Calculated properties

1. Cs3FeSe4 [I4/mmm, no. 139]: DFT (PBEsol) (remark: not the ground state; doubtful: two programs disagree under PBEsol) largest spin moment on one atom 2.743 μB
2. CuCoP2O7 [C2, no. 5], at 8 gigapascals: DFT (PBEsol) largest spin moment on one atom 2.773 μB
3. NiCo2HfO6 [R3, no. 146], (0001) biaxial strain, ε = +1.6%: PBEsol+U (remark: doubtful: the run may have ended in a false, metastable or unconverged electronic or spin state) largest spin moment on one atom 2.879 μB
4. Ca2AlCrF10 [P-1, no. 2], at 6 gigapascals: AM05 largest spin moment on one atom 2.720 μB
5. OsCl4 [Cmmm]: BEEF-vdW largest spin moment on one atom 1.364 μB
6. RbCuMnTe2 [I-4m2, no. 119], uniaxial strain ε = +1.2% along [001]: mBJ largest spin moment on one atom 4.158 μB
7. Ba2FeTaO6 [P4/mmm], on the lattice of Sr2FeTaO6: r2SCAN meta-GGA (remark: doubtful: the k-mesh, or the interpolation on it, may be too coarse) largest spin moment on one atom 3.961 μB
8. Cs2CaMn2Te4 [C2/m, no. 12]: DFT (PBEsol) largest spin moment on one atom 3.938 μB
9. Sr2LaRuO6 [P-1, no. 2], at the lattice parameters of Ba2LaRuO6: DFT (PBEsol) (remark: doubtful: differences from other cells or methods may come from unequal k-meshes, smearings or other settings) largest spin moment on one atom 1.552 μB
10. AgMnS2 [R3m], on the lattice of AgMnSe2: HSE06 hybrid DFT largest spin moment on one atom 4.211 μB
11. AlB2-type CrB2: DFT (PBEsol) largest spin moment on one atom 0.648 μB [lab value: ordered moment = 0.5 μB (hexagonal C32 (AlB2-type), single crystal, for Cr, neutron scattering)]
12. CdMnTe2 [Cm, no. 8], (001) in-plane biaxial strain of +2%, no out-of-plane cell relaxation: DFT (PBEsol) largest spin moment on one atom 4.169 μB, energy relative to the unstrained cell 7.042 meV/atom, mean in-plane stress, positive in tension 1.750 GPa
13. NaMnPO5 [P-1, no. 2]: TASK largest spin moment on one atom 2.878 μB
14. CaFeOTe [P2_1/m, no. 11]: SCAN largest spin moment on one atom 3.400 μB
15. Ba2UCoO6 [Fm-3m, no. 225]: PBEsol+U largest spin moment on one atom 2.421 μB
16. L12-ordered CoPt3, uniaxial strain ε = -1.5% along [110]: BEEF-vdW largest spin moment on one atom 2.030 μB, uniaxial stress, positive in tension -3.978 GPa [lab value: unstrained CoPt3 (L1_2 ordered, Pm-3m): ordered moment = 1.64 μB (for Co, bulk, chemically ordered, polarized neutron scattering)]
17. BaCo2Cl6 [P-31m, no. 162]: TASK largest spin moment on one atom 2.615 μB
18. Ba2CrNbO6 [Fm-3m, no. 225], uniaxial strain ε = +0.8% along [111]: r2SCAN+rVV10 (remark: not the ground state) largest spin moment on one atom 2.758 μB
19. InFeGaF6 [C2, no. 5], spin-parallel state: PBEsol+U (remark: doubtful: the cell isn't fully relaxed) largest spin moment on one atom 3.458 μB
20. UNI [P4/nmm, no. 129]: rVV10+SOC largest spin moment on one atom 1.686 μB, largest orbital moment on one atom, in size 1.797 μB
21. Cd4MnS4Se [I-4, no. 82], magnetic moments reversed on every other (001) plane: HSE06 hybrid DFT largest spin moment on one atom 4.463 μB
22. C10H14FeN4O12 [P-1], at 4 GPa: rVV10 largest spin moment on one atom 3.525 μB
23. SmOF [R-3m]: HSE06 hybrid DFT largest spin moment on one atom 4.910 μB
24. Li3CrH6 [C2/m]: HSE06 hybrid DFT largest spin moment on one atom 2.975 μB
25. NiTa2Cl12 [P-1, no. 2]: MS-PBEl largest spin moment on one atom 1.584 μB
26. HfTiMoCo [P4mm, no. 99]: PBEsol+SOC (remark: doubtful) largest spin moment on one atom 0.397 μB
27. Ca3NiMnO6 [R-3c], -2.4% biaxial strain in the (11-20) plane: PBEsol+U (remark: not the ground state) largest spin moment on one atom 3.005 μB [lab value: unstrained Ca3NiMnO6 (R-3c): ordered moment = 2.2 μB (for Mn, neutron powder diffraction)]
28. Co2PbF10 [C2, no. 5]: PBE+U largest spin moment on one atom 3.190 μB
29. α-Sr2VO4: HSE06 hybrid DFT largest spin moment on one atom 1.035 μB
30. SrNi2F8 [I422, no. 97]: r2SCAN meta-GGA largest spin moment on one atom 1.000 μB
31. CrRuP [Pnma, no. 62]: r2SCAN meta-GGA largest spin moment on one atom 3.268 μB, median energy of the optical transitions 1.989 eV
32. Eu2MgH6 [P-3m1, no. 164]: HSEsol largest spin moment on one atom 6.711 μB